{"formula": "Ta8CuRuRh2", "sg": "I4/mmm", "xc": "HSE06 hybrid DFT", "density of states within about 0.4 eV of the Fermi level [states/eV per atom]": 0.603}
{"formula": "TaIn2", "sg": "P4/mmm", "xc": "DFT (PBEsol)", "density of states within about 0.4 eV of the Fermi level [states/eV per atom]": 0.396, "highest zone-centre vibration of the computed cell [cm⁻¹]": 183.1}
{"formula": "In₂B₄As₃N₃", "sg": "P3m1, trigonal", "xc": "DFT (PBEsol)", "density of states within about 0.4 eV of the Fermi level [states/eV per atom]": 0.142}
{"formula": "tetragonal GeP", "sg": "I4mm, tetragonal", "xc": "DFT (PBEsol)", "density of states within about 0.4 eV of the Fermi level [states/eV per atom]": 0.219}
{"formula": "CaMg3Rh4N4", "sg": "I4/mmm", "xc": "r2SCAN+D3(BJ)-ATM", "density of states within about 0.4 eV of the Fermi level [states/eV per atom]": 0.478, "energy of mixing from CaRhN and MgRhN in the P4/mmm structure [meV/atom]": 48.98}
{"formula": "monoclinic wolframite-type CuWO₄", "case": "+3% equibiaxial strain in (010), other strain components zero", "xc": "DFT-LDA", "remark": "not the ground state", "density of states within about 0.4 eV of the Fermi level [states/eV per atom]": 0.307, "spin polarisation near the Fermi level [%]": -19.76, "largest spin moment on one atom [μB]": 0.513, "experimental value": "unstrained CuWO4 (triclinic cuproscheelite, P-1): ordered moment = 0.67 μB (for Cu)"}
{"formula": "Mg8Cu2AlZn", "sg": "P422", "case": "+1% uniaxial strain along [001], other dimensions held", "xc": "r2SCAN meta-GGA", "density of states within about 0.4 eV of the Fermi level [states/eV per atom]": 0.341, "energy relative to the unstrained cell [meV/atom]": 0.685, "uniaxial stress, positive in tension [GPa]": 1.109}
{"formula": "TaTiRh₄Al₆", "sg": "I4/mmm, tetragonal", "xc": "HSE06 hybrid DFT", "density of states within about 0.4 eV of the Fermi level [states/eV per atom]": 0.258, "highest zone-centre vibration of the computed cell [cm⁻¹]": 406.2}
{"formula": "W4Nb3Mo", "sg": "Cm", "xc": "HSE06 hybrid DFT", "density of states within about 0.4 eV of the Fermi level [states/eV per atom]": 0.455, "energy of mixing from WMo and WNb in the P21/m structure [meV/atom]": -38.86}
{"formula": "Zr3As4", "sg": "I-43d", "xc": "SG4", "density of states within about 0.4 eV of the Fermi level [states/eV per atom]": 0.263}
{"formula": "CuBiIn₄", "sg": "P4/mmm, tetragonal", "xc": "HSE06 hybrid DFT", "density of states within about 0.4 eV of the Fermi level [states/eV per atom]": 0.361, "highest zone-centre vibration of the computed cell [cm⁻¹]": 159.3}
{"formula": "Ba₆NaCd₂In₃", "sg": "Immm, orthorhombic", "case": "+2% equibiaxial strain in (010), other strain components zero", "xc": "HISS+SOC", "density of states within about 0.4 eV of the Fermi level [states/eV per atom]": 0.726, "energy relative to the unstrained cell [meV/atom]": 4.497, "mean in-plane stress, positive in tension [GPa]": 0.826}
{"formula": "Ce4Mn4Si3Ge", "sg": "I4mm", "xc": "r2SCAN meta-GGA", "density of states within about 0.4 eV of the Fermi level [states/eV per atom]": 1.708, "shear modulus (Hill average) [GPa]": 29.54, "Young's modulus (Hill average) [GPa]": 79.49, "highest zone-centre vibration of the computed cell [cm⁻¹]": 361.1, "energy of mixing from CeMnSi and CeMnGe in the P4/nmm structure [meV/atom]": 0.906, "Poisson's ratio (Hill average)": 0.345}
{"formula": "NiPdAu₂In₈", "sg": "I4/mmm, tetragonal", "xc": "HSE06 hybrid DFT", "density of states within about 0.4 eV of the Fermi level [states/eV per atom]": 0.304}
{"formula": "Ti₅Si", "sg": "Cmmm, orthorhombic", "xc": "GAM", "density of states within about 0.4 eV of the Fermi level [states/eV per atom]": 1.372}
{"formula": "SrAu2AgAl2", "sg": "C2/m", "xc": "vdW-DF2", "density of states within about 0.4 eV of the Fermi level [states/eV per atom]": 0.389}